Computed values

formula, space group, system, method, result, observed
HfZr2Ti2N5, "I4mm, no. 107", -, GGA-PBEsol, lattice constant a 3.134 Å; lattice constant c 22.10 Å; density 8.060 g/cm³; mean distance to the nearest neighbour 2.172 Å; shortest distance between two atoms 2.139 Å, -
BaSrGeSe4, P21/m, "In substituting for Ge, 1 in 4", r2SCAN meta-GGA, lattice constant a 7.245 Å; lattice constant b 6.886 Å; lattice constant c 8.946 Å; mean distance from the doped site to its 4 nearest neighbours 2.557 Å; change in volume per atom 0.232 %, -
Cd3Hg2S4Se, "F222, no. 22", -, r2SCAN meta-GGA, lattice constant a 5.950 Å; lattice constant b 5.951 Å; lattice constant c 29.72 Å, -
Rb2PbCd2Se4, "C2/m, no. 12", -, HSE06 hybrid DFT, lattice constant a 16.69 Å; lattice constant b 4.411 Å; lattice constant c 8.266 Å; density 5.310 g/cm³; mean distance to the nearest neighbour 2.886 Å; β of the conventional cell 109.2 °, -
Zr5Ti3N8, Cmm2, -, r2SCAN meta-GGA, lattice constant a 6.323 Å; lattice constant b 8.945 Å; lattice constant c 6.315 Å, -
gamma-Ba4Ta2O9, "P63/m, no. 176", -, HSE06 hybrid DFT, lattice constant a 6.096 Å; lattice constant c 16.50 Å, "a = 6.189, c = 16.128 Å (diffraction)"
Li6AsSb, "P-6m2, no. 187", -, GGA-PBEsol, lattice constant a 4.497 Å; lattice constant c 8.003 Å, -
beta-GaS, P63/mmc, "Zn substituting for S, 6.25% Zn", r2SCAN+rVV10, lattice constant a 3.599 Å; lattice constant c 15.12 Å; mean distance from the doped site to its 3 nearest neighbours 2.477 Å; change in volume per atom -1.505 %, -